{"formula": "altaite (PbTe)", "xc": "revTPSS", "rigidity modulus μ of the isotropic aggregate [GPa]": 25.0, "polycrystalline elastic modulus E [GPa]": 62.4, "polycrystalline Poisson's ratio ν": 0.248, "c11 [GPa]": 118, "c12 [GPa]": 3.1, "c13 [GPa]": 3.1, "expt.": "shear modulus = 22.6 GPa, Young's modulus = 54.1 GPa (300 K, ultrasonic pulse-echo), Poisson's ratio = 0.256 (isotropic average of measured elastic constants), C11 = 107.95 GPa (single crystal, 303.2 K), C12 = 7.7 GPa (altaite, 298 K)"}